Hf5N2 in P-1
functional: r2SCAN
lattice constant a: 5.504 Å
lattice constant b: 6.095 Å
lattice constant c: 7.614 Å

La2Rh4AgSn3 in C222
functional: r2SCAN
lattice constant a: 6.178 Å
lattice constant b: 6.180 Å
lattice constant c: 11.23 Å

MoSrO4 in C2/c, Te on the Mo site (Te_Mo), 1 of 4 replaced
functional: HSE06
lattice constant a: 5.441 Å
lattice constant c: 12.03 Å
mean distance from the doped site to its 4 nearest neighbours: 1.812 Å
change in volume per atom: 0.263 %

Cu2GeO3 in Cc, Si substituting for Ge, 25% Si
functional: HSE06
lattice constant a: 5.705 Å
lattice constant b: 10.52 Å
lattice constant c: 5.335 Å
mean distance from the doped site to its 4 nearest neighbours: 1.641 Å
change in volume per atom: -1.952 %

IrTa4C2 in P21/m
functional: r2SCAN
lattice constant a: 3.153 Å
lattice constant b: 11.36 Å
lattice constant c: 5.653 Å

Al3Pt2 in P-3m1
functional: r2SCAN
lattice constant a: 4.207 Å
lattice constant c: 5.194 Å
density: 9.828 g/cm³
mean distance to the nearest neighbour: 2.513 Å
shortest distance between two atoms: 2.496 Å
experiment: a = 4.209 Å (hexagonal); Al3Pt2 (phase not stated): density = 9.862 g/cm³ (phase stable below 1794 K, X-ray)

W2LaRbO8 in C2/m, S on the O site (S_O) (site 4 of 5), 1 of 16 replaced
functional: HSE06
lattice constant a: 10.46 Å
lattice constant b: 11.26 Å
lattice constant c: 7.726 Å
mean distance from the doped site to its nearest neighbour: 2.186 Å
change in volume per atom: 3.755 %

Zn2Rh4TiGe in P4/mmm, Pb on the Ge site (Pb_Ge), 1 of 4 replaced
functional: r2SCAN
lattice constant a: 4.260 Å
lattice constant c: 6.125 Å
mean distance from the doped site to its 8 nearest neighbours: 2.695 Å
change in volume per atom: 2.195 %

ordered W0.25Mo0.75P1.5As0.5 in Cm, Te on the P site (Te_P) (site 2 of 6), 1 of 18 replaced
functional: r2SCAN
lattice constant a: 11.43 Å
lattice constant b: 3.206 Å
lattice constant c: 10.23 Å
mean distance from the doped site to its 5 nearest neighbours: 2.609 Å
change in volume per atom: 1.997 %

ordered Ga0.75Al0.25N in Fmm2
functional: HSE06
lattice constant a: 6.314 Å
lattice constant b: 12.63 Å
lattice constant c: 8.925 Å

Ga3Cu4AgY2 in C222
functional: r2SCAN
lattice constant a: 5.801 Å
lattice constant b: 5.809 Å
lattice constant c: 10.22 Å

SrPSe3 in P21/c
functional: HSE06
lattice constant a: 7.078 Å
lattice constant b: 7.886 Å
lattice constant c: 11.97 Å
experiment: a = 6.963 Å (single crystal, single-crystal X-ray diffraction, on the paper's own axes)